DFT results

formula; space group; theory; result; measured
tetragonal AgMo; P4/nmm; AM05; mean atomic volume 16 Å^3/atom; -
trigonal Ti2TaC3; P-3m1; DFT (PBEsol); E_f -0.9 eV per atom; -
Nb2AlC MAX phase; P63/mmc; r2SCAN meta-GGA; "ab-plane electron-phonon resistivity at 300 K 11.84 μΩ·cm; phonon contribution to the c-axis resistivity at 300 K 60.12 μΩ·cm; electron-phonon coupling strength λ 0.345; electron mean free path at 300 K 8.997 nm"; resistivity 39 μΩ cm (295 K), resistivity 29.4 μΩ cm (ceramic)
hexagonal BaAlGa; P-6m2; r2SCAN meta-GGA; "bulk resistivity × MFP, directional mean 26.61 10⁻¹⁶ Ω m²; in-plane ρλ product 20.13 10⁻¹⁶ Ω m²; ρ_0λ along c 74.80 10⁻¹⁶ Ω m²; Poisson's ratio ν_H in the Hill approximation 0.215; isotropic aggregate V_P 4.238 km s⁻¹; transverse wave speed c_T in a polycrystalline solid 2.555 km s⁻¹"; -